Calculated properties

## cuprostibite (dicopper antimonide), (001) slab, 18.5 Å thin film
PBE+D3(BJ) results
remark: doubtful: it includes the strain energy of another functional's geometry
γ_surf: 1.0 J/m²

## MnP (manganese phosphide) in Pnma
DFT (LDA) results
magnetic moment: 0.7 μB/atom
measured: saturation moment per atom 0.6 μB

## Zn2SSe in R3m, (11-20) surface, 7.8 Å film
HSE06@PBE results
calculated VBM–CBM gap: 3.3 eV

## zinc-blende SiGe in F-43m, (110) surface, 5.9 Å film, hydrogen-capped
optB88-vdW results
calculated smallest direct gap: 1.683 eV

## orthorhombic palladium monogermanide
DFT (LDA) results
average volume per atom: 16 Å³ per atom
measured: volume 15.75 Å³/atom (diffraction)

## MgCdSe2 in P3m1
DFT (PBEsol) results
average volume per atom: 28 Å³ per atom

## AsFe2Li2P in P4mm, magnesium at the lithium position (next to 4 As, 4 Fe and 1 P), 12.5% Mg doping
DFT (PBEsol) results
unit-cell parameter a: 3.729 Å
lattice parameter c: 5.932 Å
⟨d⟩ from the doped site to its 9 NNs: 2.761 Å
volume change per atom: 0.542 %

## TiTaRuCo in P4mm, (110) surface, 8.6 Å film
DFT (PBEsol) results
density of electronic states g(E) within roughly 0.2 eV on either side of the Fermi level: 0.840 states/eV per atom
spin polarisation of the electronic states near the Fermi level: 19.05 %
maximum spin magnetic moment on a single atom: 0.989 Bohr magnetons

## As2GaIn in P-4m2, neutral arsenic self-interstitial, 24 atoms per supercell, pure elements as reference
MACE-MPA-0+D3(BJ) (machine-learned potential) results
E_form: 2.2 eV

## Li3SbO4 (lithium orthoantimonate) in I4/mmm, (100) slab, 10.4 Å thin film
PBE+D3(BJ) results
calculated smallest direct gap: 1.898 eV

## CdMgO2 in P3m1, neutral vacancy on the cadmium sublattice, 36-atom supercell
DFT (PBEsol) results
calculated maximum gap around the Fermi energy: 0.896 eV
calculated HOMO-LUMO energy gap ΔEHL: 0.000 eV

## SnGeTe2 in C2/m, (11-20) surface, 8.6 Å film
DFT (PBEsol) results
ionization energy: 4.4 eV

## O4SiSn in Cmmm, (010) slab, 6.4 Å thin film
DFT (PBEsol) results
calculated smallest direct gap: 1.662 eV

## Ag3Zn in P6_3/mmc, (0001) slab, 6.9 Å thin film
WC results
remark: doubtful: it includes the strain energy of another functional's geometry
γ_surf: 1.0 J/m²

## tetradymite-type Sb2SeTe2 in R-3m, sheet, 1 layer
PBE+D3(BJ) results
cleavage energy: 0.5 J/m²

## Ta2VC3 in I4/mmm, (110) surface, 6.6 Å film
DFT (LDA) results
density of electronic states g(E) within roughly 0.2 eV on either side of the Fermi level: 0.536 states/eV per atom

## HfSe4Zr in P2_1/m
HSE06@PBE results
calculated VBM–CBM gap: 0.9 eV

## LiBO2 in I-42d, neutral O vacancy, 32-atom cell, from the pure elements
SevenNet-0+D3(BJ) (machine-learned potential) results
E_form: 6.9 eV

## CSSiZn in R3m, (11-20) slab, 4.9 Å thin film
PET-OMat-S (machine-learned potential) results
γ_surf: 1.0 J/m²

## Ga2In2SSe3 in P3m1, mercury at the gallium position (next to 1 Ga and 3 Se), site fraction 1/8
DFT (LDA) results
remark: doubtful
net μ_spin per cell: 0.000 Bohr magnetons
maximum spin magnetic moment on a single atom: 0.000 Bohr magnetons

## B2 ruthenium aluminide in Pm-3m, (110) slab, 8.4 Å thin film
DFT (PBE) results
vacuum work function: 4.7 eV

## AlGaP2 in P3m1, (11-20) slab, 3.8 Å thin film
DFT (LDA) results
E_vac − E_CBM: 4.0 eV

## HfZrO4 in I41/a, (110) surface, 7.1 Å film
DFT (r2SCAN) results
E_vac − E_CBM: 2.0 eV

## CoNi4Pd8Pt3 in R3m
EAM (force field) results
average volume per atom: 14 Å³ per atom